DFT results

[PBEsol+D3(BJ)] AlBPSb (P3m1, trigonal), 3 GPa: volume = 18.5 Å³ per atom
[PBEsol] N3VZr2 (I4/mmm, tetragonal) (remark: not the ground state): volume = 10.9 Å³ per atom
[LDA] rock-salt LiCl (Fm-3m): volume = 15.3 Å³ per atom; vs measured: volume 17.00 Å³/atom (diffraction)
[PET-OMat-S (machine-learned potential)] CSnTi2 MAX phase, +1% uniaxial deformation along [0001]: volume = 15.2 Å³ per atom